{"compound": "Ge2Se8SiSn", "space_group": "P2, #3", "system": "Ga on the Ge site (site 2 of 2), 1 in 8", "method": "DFT-PBEsol", "remark": "doubtful: the moment doesn't fit the electron count, so bands are partly filled on this k-mesh", "calculated widest gap near the Fermi level [eV]": 1.274, "calculated gap between filled and empty levels [eV]": 0.000}
{"compound": "F6InLi2Na", "space_group": "R3, #146", "method": "GW (G0W0 from HSE06)", "calculated widest gap near the Fermi level [eV]": 10.20, "calculated gap between filled and empty levels [eV]": 10.20}
{"compound": "Ba3NiO4", "space_group": "R-3c, #167", "system": "Rb on the Ba site, 1 in 12", "method": "DFT-PBEsol", "calculated widest gap near the Fermi level [eV]": 0.597, "calculated gap between filled and empty levels [eV]": 0.000}
{"compound": "Si11Sn", "space_group": "Pm, #6", "method": "DFT-r2SCAN", "calculated widest gap near the Fermi level [eV]": 0.425, "calculated gap between filled and empty levels [eV]": 0.425}
{"compound": "Hf3PtSe8", "space_group": "P-3m1, #164", "system": "neutral Pt monovacancy, 48-atom cell", "method": "HSE06+D3(BJ)", "calculated widest gap near the Fermi level [eV]": 0.705, "calculated gap between filled and empty levels [eV]": 0.000}
{"compound": "N3Sc2Y", "space_group": "Pmmn, #59", "system": "Al on the Sc site (site 1 of 2), 1 in 8", "method": "DFT-r2SCAN", "calculated widest gap near the Fermi level [eV]": 0.509, "calculated gap between filled and empty levels [eV]": 0.509}
{"compound": "ILiNi2O6", "space_group": "R3, #146", "system": "neutral Li monovacancy, 40-atom cell", "method": "SCAN+rVV10", "calculated widest gap near the Fermi level [eV]": 1.619, "calculated gap between filled and empty levels [eV]": 0.000}
{"compound": "SiGe", "space_group": "R3", "system": "neutral H interstitial, 48-atom cell", "experiment": "Si0.5Ge0.5 (alloy, amorphous): optical gap 1.45 eV (film, hydrogenated a-Si,Ge:H, about 50 at.% Ge, glow discharge, Tauc plot)", "method": "DFT-r2SCAN", "calculated widest gap near the Fermi level [eV]": 0.435, "calculated gap between filled and empty levels [eV]": 0.000}
{"compound": "In4GaAl2As7", "space_group": "P1", "system": "neutral Al vacancy (site 1 of 2), 28-atom cell", "method": "DFT-HSE06", "calculated widest gap near the Fermi level [eV]": 0.700, "calculated gap between filled and empty levels [eV]": 0.000}
{"compound": "AsO2", "system": "2D form", "method": "DFT-HSE06", "calculated widest gap near the Fermi level [eV]": 5.470, "calculated gap between filled and empty levels [eV]": 5.470}
{"compound": "wurtzite-stannite Cu2Se4SiZn", "system": "Cd on the Zn site, 12.5% Cd", "experiment": "undoped Cu2Se4SiZn (wurtz-stannite, Pmn21): band gap 2.2 eV (indirect, E parallel to c, extrapolated to 0 K)", "method": "DFT-r2SCAN", "calculated widest gap near the Fermi level [eV]": 0.901, "calculated gap between filled and empty levels [eV]": 0.901}
{"compound": "thortveitite-type O7Si2Y2", "system": "Ag on the Y site, 1 in 6", "method": "r²SCAN+D3(BJ)-ATM", "calculated widest gap near the Fermi level [eV]": 4.134, "calculated gap between filled and empty levels [eV]": 0.940}
{"compound": "β-K2SO4-type Ba2O4Si", "system": "Ga on the Si site, 1 in 4", "method": "HISS", "calculated widest gap near the Fermi level [eV]": 4.738, "calculated gap between filled and empty levels [eV]": 1.020, "net spin moment of the cell [μB]": 1, "largest spin moment on one atom [μB]": 0.468}
{"compound": "GaS", "space_group": "R-3m", "experiment": "GaS (3-layer polytype, R-3m): band gap 2.55 eV (film, room-temperature photoluminescence)", "method": "rVV10", "calculated widest gap near the Fermi level [eV]": 1.023, "calculated gap between filled and empty levels [eV]": 1.023}
{"compound": "Cd2Pb3S5", "space_group": "C2/m, #12", "system": "Sb on the Pb site (site 1 of 2), 1 in 9", "method": "WC", "calculated widest gap near the Fermi level [eV]": 0.722, "calculated gap between filled and empty levels [eV]": 0.000}
{"compound": "AlHPRb", "space_group": "P63mc, #186", "system": "Si on the P site, 1 in 18", "method": "DD-RSH-CAM", "calculated widest gap near the Fermi level [eV]": 2.130, "calculated gap between filled and empty levels [eV]": 2.130, "net spin moment of the cell [μB]": 1, "largest spin moment on one atom [μB]": 0.326}
{"compound": "α-O2Te", "system": "Ir on the Te site, 6.25% Ir", "experiment": "undoped O2Te (α, P41212): optical gap 3.75 eV", "method": "HSE03", "calculated widest gap near the Fermi level [eV]": 1.397, "calculated gap between filled and empty levels [eV]": 1.217, "net spin moment of the cell [μB]": 1, "largest spin moment on one atom [μB]": 0.566}
{"compound": "Hf2VSnS8", "space_group": "P2/m", "method": "r²SCANh", "remark": "doubtful", "calculated widest gap near the Fermi level [eV]": 0.715, "calculated gap between filled and empty levels [eV]": 0.715}
{"compound": "Cl6HOs", "space_group": "C2/m, #12", "method": "DFT-PBEsol", "calculated widest gap near the Fermi level [eV]": 0.351, "calculated gap between filled and empty levels [eV]": 0.351}
{"compound": "β-Ge3N4", "space_group": "P63/m", "system": "Ir substituting for Ge, 1 in 18", "method": "r²SCAN+rVV10", "calculated widest gap near the Fermi level [eV]": 0.705, "calculated gap between filled and empty levels [eV]": 0.705}
{"compound": "NbOBrI2", "space_group": "C2", "system": "neutral I vacancy (site 1 of 2), 30-atom cell", "method": "PBE0", "remark": "doubtful", "calculated widest gap near the Fermi level [eV]": 1.704}
{"compound": "MgGeP2", "space_group": "P-4m2", "system": "neutral P-on-Ge antisite, 32-atom cell", "experiment": "undoped MgGeP2 (sphalerite, F-43m): band gap 2.0 eV", "method": "DFT-HSE06", "calculated widest gap near the Fermi level [eV]": 0.793, "calculated gap between filled and empty levels [eV]": 0.000}
{"compound": "As2InK2Na", "space_group": "C2/c, #15", "system": "P on the As site, 1 in 8", "method": "evGW@r²SCAN", "calculated widest gap near the Fermi level [eV]": 1.229, "calculated gap between filled and empty levels [eV]": 1.229}
{"compound": "AlAsIn3P3", "space_group": "Cm, #8", "system": "neutral As monovacancy (site 2 of 2), 32-atom cell", "method": "PBEsol+D3(BJ)", "remark": "doubtful: the moment doesn't fit the electron count, so bands are partly filled on this k-mesh", "calculated widest gap near the Fermi level [eV]": 0.283, "calculated gap between filled and empty levels [eV]": 0.000}